compound, space group, system, functional, remark, result, experimental value
CHfN2Ti2, No. 139, -, PBE, -, bulk elastic modulus 257 GPa, -
CoPd3, No. 221, "neutral Co-on-Pd antisite, 32-atom supercell", PBE, -, "near-Fermi-level density of states (DOS, window half-width ≈ 0.4 eV) 1.415 states/eV per atom; spin polarization near EF -64.68 %; total magnetization of the cell 25.75 μ_B; highest spin moment of any atom 2.057 μ_B", -
Ge2LaNbO8, No. 119, -, PBEsol, -, formation energy per atom -2.33 eV per atom, -
KReO4, C2/c, "neutral O vacancy, 24-atom cell", LDA, -, theoretical max. energy gap near EF 2.019 eV; theoretical HOMO-LUMO energy gap ΔEHL 1.830 eV, -
Ba4Hf2O12SnZr, No. 139, -, PBE, -, Hill-averaged shear modulus GH 95.37 GPa; aggregate Young's modulus Y (VRH) 236.4 GPa; highest zone-center phonon frequency of the computed cell 765.8 cm⁻¹, -
Li2NbAsO6, R3, "Hf substituting for Nb, 1 in 4", PBE, -, highest spin moment of any atom 0.104 μ_B, -
GaS, No. 166, "substitutional C on the Ga site, 7.14% C doping", r2SCAN+D3(BJ), -, total magnetization of the cell 1 μ_B; highest spin moment of any atom 0.195 μ_B, -
rutile GeO2 (101) surface, -, t_film = 12.1 Å, r²SCAN, -, theoretical bandgap energy 2.49 eV, "bulk GeO2 (rutile, P42/mnm): optical gap = 5.35 eV (direct-allowed transition)"
Ag, Fm-3m, "(110) surface, 5.7 Å film", rev-vdW-DF2, -, DOS at EF 0.321 states/eV per atom, -
TiO2, Pnma, "(001) surface, 13.6 Å film", r²SCAN, -, electron affinity 3.83 eV, "TiO2 (rutile, P42/mnm): electron affinity = 3.9 eV (approximate)"
anatase HfO2 (001) surface, -, t_film = 10.5 Å, HSE06@PBE, -, electron affinity 1.64 eV, HfO2 (phase not stated): electron affinity = 2.5 eV
NbSi2C3, P3m1, "neutral Si vacancy (site 1 of 2), 24-atom cell, from the pure elements", PBEsol, -, formation enthalpy 5.93 eV, -
AgHfRbTe3 (010) surface, No. 11, t_film = 4.2 Å, PBEsol, -, average distance from each atom to its closest neighbor 2.858 angstrom; film thickness measured between the outermost atomic centers 3.546 angstrom; shortest nearest-neighbor distance 2.681 angstrom, -
GeSi, No. 166, -, HSE06@PBE, -, theoretical max. energy gap near EF 0.937 eV; theoretical HOMO-LUMO energy gap ΔEHL 0.937 eV, "Si0.5Ge0.5 (alloy, amorphous): optical gap = 1.45 eV (film, hydrogenated a-Si,Ge:H, about 50 at.% Ge, glow discharge, Tauc plot)"
AsIn2Sb, No. 115, -, PET-MAD-S 1.6 (machine-learned potential), -, mean atomic volume 31.6 A^3/atom, -
B2 AlNi (110) surface, No. 221, t_film = 10.1 Å, PBE, doubtful: it includes the strain energy of another functional's geometry, surface energy 1.54 J m⁻², -
HfO4Ti, No. 4, "neutral vacancy on the Hf sublattice, 24-atom supercell", r2SCAN+rVV10, -, total magnetization of the cell 4 μ_B; highest spin moment of any atom 0.733 μ_B, -
CsCl-type MnV, -, -, PET-OMat-S (machine-learned potential), -, mean atomic volume 11.9 A^3/atom, volume = 12.19 Å³/atom (diffraction)
SiTi (100) surface, No. 65, t_film = 7.2 Å, r2SCAN+rVV10, -, workfunction 3.92 eV, -
Mo2S3Se, No. 164, "substitutional Te on the Se site, 1 of 6 replaced", PBE+D3(BJ), -, theoretical HOMO-LUMO energy gap ΔEHL 0.179 eV, -
Cd3S2Se2Zn, No. 156, "neutral vacancy on the Se sublattice (next to 4 Cd), 32 atoms per supercell, pure elements as reference", PET-OMat-S+D3(BJ) (machine-learned potential), -, formation enthalpy 2.37 eV, -
Sn3Ge2SiN8, Imm2, "Al substituting for Ge, 1 in 4", MS2, doubtful: it includes the strain energy of another functional's geometry, substitution energy -1.65 eV, -
AuLa, No. 63, "substitutional Li on the Au site, 1-in-12 doping, with -0.5% equibiaxial strain parallel to (001)", r²SCAN, -, "near-Fermi-level density of states (DOS, window half-width ≈ 0.4 eV) 0.771 states/eV per atom", -
Pt10Tl2AsP, Pmmm, "neutral Pt interstitial, 28-atom cell", LDA, -, "near-Fermi-level density of states (DOS, window half-width ≈ 0.4 eV) 0.359 states/eV per atom", -
Ge2Si2VW (010) surface, No. 65, t_film = 8.0 Å, WC, doubtful: it includes the strain energy of another functional's geometry, surface energy 1.92 J m⁻², -
GeMoSi, No. 107, "substitutional Sn on the Ge site, 1 of 9 replaced", PBE, -, "near-Fermi-level density of states (DOS, window half-width ≈ 0.4 eV) 0.199 states/eV per atom", -
AlInSb2, No. 115, "substitutional Sn on the Sb site, doped with 6.25% tin and biaxially strained by -2.25% in the (001) plane", PBEsol, -, "unit cell dimension a 4.372 angstrom; c 6.526 angstrom; doped-site bond distance d_avg, averaged over the 4 nearest neighbours 2.692 angstrom; change in cell volume per atom 0.493 %", -
C4GaInMg2Sc2, No. 121, -, PBE, -, hole effective mass mh* harmonically averaged over directions 4.720 m_0, -
Hf3S2Se2Te2, No. 12, "nanosheet, 2 layers thick", PBE+D3(BJ), -, cleavage energy 0.40 J m⁻², -
InMo3Te3, No. 176, -, PET-OMAD-S (machine-learned potential), without LO-TO splitting, top zone-centre optical mode 268 cm⁻¹, -
Al2CuRh, No. 12, -, PBEsol, -, formation energy per atom -0.45 eV per atom, -
O4SiZn2-II (110) surface, -, t_film = 12.4 Å, SevenNet-0 (machine-learned potential), -, surface energy 0.82 J m⁻², -